Computed values

Compound	Space group	Case	Theory	Remark	Result	experiment
Pt	Fm-3m	-	EAM (force field)	-	V/N 15 Å3/atom	volume 15.09 Å³/atom (diffraction)
orthorhombic Ti2ZrVGe2Si6	C222, orthorhombic	-	r2SCAN	-	density of states N(E) averaged over approximately E_F ± 0.4 eV 0.328 states/eV per atom; TiVGeSi3–TiZrGeSi3 mixing energy (C222 endmembers as reference) 11.75 meV per atom	-
trigonal TiSiC2	P3m1, trigonal	neutral carbon-on-silicon antisite (CSi) (site 2 of 2), 32-atom supercell, referenced to the pure elements	PBE	-	E_f 4.6 eV	-
monoclinic Hf2Zr3N5	C2/m, monoclinic	neutral zirconium vacancy (VZr) (site 1 of 2), 30-atom simulation cell	r²SCAN+SOC	-	density of states N(E) averaged over approximately E_F ± 0.4 eV 0.244 states/eV per atom	-
(1 1 0)-oriented tetragonal ScInN2 surface	P4/mmm, tetragonal	6.8 Å thick	PBEsol	-	work function Φ 3.9 eV	-
tetragonal Cs2InBiBr4Cl2	I4/mmm, tetragonal	-	PET-OMat-S (machine-learned potential)	doubtful: the cell and its end members may not have kept one structure	Cs2InBiCl6–Cs2InBiBr6 mixing energy (Fm-3m endmembers as reference) 0.720 meV per atom	-
monoclinic VPt2Se6	C2/m, monoclinic	2D sheet, 1-layer	r²SCAN+rVV10	doubtful: the cell's symmetry or starting geometry may have kept it from a lower structure	work function Φ 5.6 eV	-
RuIr	P-6m2	(11-20) surface, 9.6 Å film	PBEsol	doubtful: it includes the strain energy of another functional's geometry	surface energy σ 3.8 J/m2	-